Computed values

DFT-PBE gives N-site O (site 4 of 4) in Sc$_2$AlN$_3$ (C2/m, no. 12) (16.7% O) a lattice constant a of 16.34 Å, a lattice constant b of 3.150 Å, a lattice constant c of 5.351 Å and a change in volume per atom of 1.244 %.

LAK gives C-site As in Si$_5$C (I$\bar{4}$m2, no. 119) (1 in 5) (remark: doubtful: it includes the strain energy of another functional's geometry) a substitution energy of -1.57 eV.

DFT-r2SCAN predicts that FeMoSi$_2$ (001) (P2$_1$, no. 4) (14.0 Å film) (remark: doubtful) has a work function of 3.85 eV.

DFT-HSE06 predicts that ordered InP$_{0.5}$As$_{0.5}$ (P1, no. 1) has a computed band gap of 0.87 eV.

DFT-r2SCAN gives C14 TaCr$_2$ (10$\bar{1}$0) (12.6 Å film) (remark: doubtful: it includes the strain energy of another functional's geometry) a surface energy of 3.50 J/m2.

DFT-r2SCAN gives the (11-20) surface of AlBN2 (P3m1) (8.6 Å film) an ionization energy of 5.28 eV.

DFT-PBE gives Re$_2$N (10$\bar{1}$0) (P6$_3$/mmc, no. 194) (4.9 Å film) (remark: doubtful: it includes the strain energy of another functional's geometry) a surface energy of 1.77 J/m2.

DFT (LDA) predicts that a free-standing 2D crystal of TiSn$_3$S$_7$Se (Cm, no. 8) (1 layer) has an ionization energy of 6.64 eV.

DFT-PBEsol gives Si-site B in ordered Sn$_{0.25}$Si$_{0.25}$Ge$_{0.5}$ (R3m, no. 160) (1 in 7) (remark: doubtful: it includes the strain energy of another functional's geometry) a substitution energy of 0.94 eV.

MACE-MPA-0 (machine-learned potential) gives rutile tin dioxide (110) (6.8 Å film) a surface energy of 0.95 J/m2.

DFT-PBEsol gives ordered Al$_{2.5}$In$_{0.5}$NP$_2$ (Pm, no. 6) a volume of 17.4 Å³/atom.

DFT (LDA) gives CoPdTe$_4$ (P2/m, no. 10) a lattice constant a of 5.134 Å, a lattice constant b of 3.840 Å and a lattice constant c of 6.775 Å.

DFT-PBE predicts that a neutral Sn vacancy (site 1 of 3) in ordered Sn$_{1.5}$GeSi$_{0.5}$N$_4$ (Pm, no. 6) (28-atom cell) has a net spin moment of the cell of 4 μB and a largest spin moment on one atom of 0.616 μB.

DFT-PBEsol predicts that GaAlO$_3$ (10$\bar{1}$1) (R$\bar{3}$, no. 148) (16.1 Å film) has an ionization energy of 7.07 eV.

PET-OMAD-S+D3(BJ) (machine-learned potential) gives a sheet of 4H-SnS2 (P63mc) (1 layer) a cleavage energy of 0.49 J/m2.

PET-OMat-S (machine-learned potential) gives Br-site Te in cubic antiperovskite trisodium oxybromide (1 in 8) a substitution energy of 1.79 eV.

DFT-PBE gives TiIn (11$\bar{2}$0) (P$\bar{6}$m2, no. 187) (4.6 Å film) a net magnetic moment of 0.41 μB/atom.

DFT-PBEsol gives neutral antisite Pb on the Se sublattice in ordered PbS$_{0.5}$Se$_{0.5}$ (R$\bar{3}$m, no. 166) (28-atom cell) a mean outward shift of the defect site's first shell of neighbours of 0.061 Å and a largest shift of a host atom of 0.108 Å.

WC gives Ba$_2$CoNiO$_5$ (P4/mmm, no. 123) a net magnetic moment of 0.48 μB/atom.

DFT-PBEsol gives a (001) thin film of Zr$_2$Ag (about 12 Å thick, with Ti for the outermost Zr) a net magnetic moment of 0.60 μB/atom.

DFT-PBEsol gives Sr-site La in ordered Ba$_{0.25}$Sr$_{0.75}$F$_2$ (Pm$\bar{3}$m, no. 221) (1 in 6) a lattice constant a of 5.875 Å, a mean distance from the doped site to its 8 nearest neighbours of 2.478 Å and a change in volume per atom of 0.711 %.

DFT-r2SCAN gives a neutral Co vacancy in CoNiSi$_4$ (R$\bar{3}$m, no. 166) (24-atom cell, from the pure elements) a formation energy of 3.08 eV.

DFT-HSE06 gives Zn$_3$GeO$_4$ (11$\bar{2}$0) (R3m, no. 160) (8.5 Å film) a computed smallest direct gap of 2.190 eV.

optB88-vdW gives Ti$_3$NbN$_4$ (I4/mmm, no. 139) a computed band gap of 0.00 eV.

DFT-PBEsol predicts that VCr (Pm$\bar{3}$m, no. 221) has a density of 7.178 g/cm³, a mean distance to the nearest neighbour of 2.492 Å, a mean distance from V to its 8 nearest neighbours of 2.492 Å and a mean distance from Cr to its 8 nearest neighbours of 2.492 Å.

DFT-PBEsol predicts that cuprite cuprous oxide has a volume of 12.6 Å³/atom. In experiments on it, the volume is 12.96 Å³/atom (diffraction).

DFT-PBE predicts that SrPbCl$_4$ (R$\bar{3}$m, no. 166) has a formation energy of -1.87 eV/atom.

MEAM (force field) predicts that palladium has a volume of 14.7 Å³/atom. Experiment gives it a volume of 14.75 Å³/atom (diffraction).

DFT-PBEsol gives SiGe (P21) a volume of 23.1 Å³/atom.

rVV10 predicts that P substituting for Se in GeSb2SeTe3 (R3m) (under -1.5% of biaxial strain in the (0001) plane (on the ordered crystal's own axes), 1 in 4) has a substitution energy of 0.73 eV.

DFT-PBEsol predicts that a neutral Cr vacancy (site 3 of 3) in chromium(III) sulfide (R$\bar{3}$, no. 148) (30-atom cell) (remark: doubtful: the moment doesn't fit the electron count, so bands are partly filled on this k-mesh) has a computed gap between filled and empty levels of 0.000 eV.

PBE+D3(BJ) gives a neutral Te-on-S antisite (site 1 of 2) in Ga4TeSeS2 (P3m1) (32-atom cell) a mean outward shift of the defect site's first shell of neighbours of 0.101 Å and a largest shift of a host atom of 0.106 Å.